Computed values

tetragonal LuAg$_2$ (space group I4/mmm) by DFT (PBEsol) -> volume 19.5 Å³/atom
dimorphite (As$_4$S$_3$) by rev-vdW-DF2 -> lattice constant a 9.034 Å, lattice constant b 7.965 Å, lattice constant c 10.227 Å; vs measured: a = 9.12, b = 7.99, c = 10.1 Å (diffraction, on the paper's own axes)
zinc-blende CuF by vdW-DF3-opt2 -> formation energy -0.86 eV/atom
hydrophilite (CaCl$_2$) by HSE06 hybrid DFT -> lattice constant a 6.358 Å, lattice constant b 6.473 Å; vs measured: a = 6.24, c = 4.2 Å (on the paper's own axes)
C14 HfMn2 (space group P63/mmc) by DFT (PBEsol) -> lattice constant a 4.833 Å, lattice constant c 8.030 Å; vs measured: a = 4.995, c = 8.213 Å (MgZn2 type, X-ray powder diffraction)
TiAu2 (space group I4/mmm) by r²SCAN+D3 -> formation energy -0.49 eV/atom
Mn3Si (space group Fm-3m) by PET-OMat (a learned potential that was trained on PBE), at its own relaxed structure and not DFT's -> formation energy -0.32 eV/atom; vs measured: formation enthalpy = -103 kJ/mol, or -0.268 eV/atom (298 K)
orthorhombic ZnSeO$_3$ (space group Pbca) by AM05 -> volume 13.9 Å³/atom; vs measured: volume = 13.40 Å³/atom (diffraction)
monoclinic SrMgF$_4$ (space group P2$_1$) by revPBE+D3 -> calculated least direct gap 6.98 eV
rock-salt CsF by r²SCAN+D4 -> bulk modulus 27 GPa; vs measured: bulk modulus = 25 GPa
tetragonal spinel ZnMn$_2$O$_4$ by B3LYP (remark: without LO-TO splitting) -> highest zone-center phonon frequency 679 cm-1; vs measured: highest zone-centre phonon = 679 cm⁻¹ (tetragonal spinel, ceramic, 300 K, micro-Raman scattering)
orthorhombic Ag$_2$CrO$_4$ by PBE+U -> volume 14.6 Å³/atom; vs measured: volume = 13.99 Å³/atom (diffraction)
orthorhombic Al$_2$W$_3$O$_{12}$ by HSEsol -> formation energy -2.46 eV/atom
Co3S4 (space group Fd-3m) by vdW-DF2 (remark: in its own antiferromagnetic order) -> net magnetic moment 0.00 μB/atom
ReB4 (space group P63/mmc) by BLYP -> bulk modulus 283 GPa
monoclinic CsBa$_2$SnS$_4$Cl (space group P2$_1$/c) by HSE06, corrected for spin-orbit coupling -> formation energy -1.72 eV/atom
Ruddlesden-Popper Ba$_3$Zr$_2$S$_7$ (space group P4$_2$/mnm), structure relaxed with r2SCAN+rVV10 by DD-r²SCANH with spin-orbit coupling -> calculated band gap 1.88 eV; vs measured: band gap = 1.28 eV (single crystal, 295 K, photoluminescence peak)
monoclinic RbAuI$_3$ (space group C2/m) by HSE06+D3 -> volume 38.3 Å³/atom; vs measured: volume = 40.85 Å³/atom (295 K, diffraction)
CdI2-type CoBr$_2$ by MS2 -> bulk modulus 14 GPa; vs measured: bulk modulus = 24.9 GPa
CoNb2O6 (space group Pbcn) by DFT (PBE) -> formation energy -2.22 eV/atom
CsCl-type HoRh by BLYP -> lattice constant a 3.461 Å; vs measured: a = 3.377 Å (CsCl type, 298 K)
rock-salt RbBr by B3LYP -> calculated least direct gap 5.56 eV; vs measured: band gap = 7.2 eV (NaCl structure)
iron pyrite (FeS$_2$) by HSE06 hybrid DFT -> elastic constant C33 368 GPa, elastic constant C44 119 GPa, elastic constant C66 119 GPa; vs measured: C44 = 105.2 GPa (pyrite, single crystal, 298 K)
tetragonal RuO$_2$ (space group P4$_2$/mnm) by revTPSS -> lattice constant a 4.490 Å, lattice constant c 3.119 Å; vs measured: a = 4.49, c = 3.106 Å
α-SnS by BEEF-vdW -> longitudinal speed of sound 2.93 km/s, transverse speed of sound 1.75 km/s, Debye temperature 188 K; vs measured: longitudinal speed of sound = 3715 m/s (ultrasonic pulse echo), transverse speed of sound = 1701 m/s (ultrasonic pulse echo), Debye temperature = 198 K (from elastic constants, ultrasonic pulse echo)
hexagonal Co$_2$Al$_5$ (space group P6$_3$/mmc) by r²SCAN+D3 -> longitudinal speed of sound 7.81 km/s, transverse speed of sound 4.68 km/s, Debye temperature 650 K; vs measured: Debye temperature = 601 K (single crystal, calorimetric, relaxation calorimetry)
AlOCl (space group Pmmn) by HSE06+D3 -> lattice constant a 3.120 Å, lattice constant b 3.599 Å, lattice constant c 7.725 Å; vs measured: a = 3.61, b = 3.62, c = 7.67 Å (diffraction, on the paper's own axes)
β-Ge$_3$N$_4$ (space group P6$_3$/m) by AM05 -> volume 12.3 Å³/atom
monoclinic Li$_2$WO$_3$(TeO$_3$) (space group P2$_1$/c) by DFT (PBEsol) -> lattice constant a 5.351 Å, lattice constant b 12.959 Å, lattice constant c 8.493 Å, cell angle β 125.24 degrees
Ni3Ti-type HfPd$_3$ by PET-OMat (a learned potential that was trained on PBE), at its own relaxed structure and not DFT's -> formation energy -0.87 eV/atom; vs measured: formation enthalpy = -354 kJ/mol
perovskite YTiO$_3$ (space group Pnma) by vdW-DF3-opt2 (remark: without LO-TO splitting) -> highest zone-center phonon frequency 536 cm-1; vs measured: highest zone-centre phonon = 650 cm⁻¹ (single crystal, 80 K, polarized Raman scattering)
alpha-CsCl by revTPSS -> isotropic shear modulus 9.67 GPa, isotropic Young's modulus 23.9 GPa, isotropic Poisson's ratio 0.236, elastic constant C11 33.6 GPa, elastic constant C12 5.9 GPa, elastic constant C13 5.9 GPa; vs measured: shear modulus = 10 GPa (cubic, polycrystal, 293 K), Young's modulus = 25.17 GPa (CsCl structure, polycrystal, 298 K, Voigt-Reuss-Hill average of single-crystal constants, from single-crystal elastic constants), Poisson's ratio = 0.264 (isotropic value compiled from measured elastic data), C11 = 36.7 GPa (single crystal, 300 K), C12 = 8.93 GPa (single crystal, 286 K)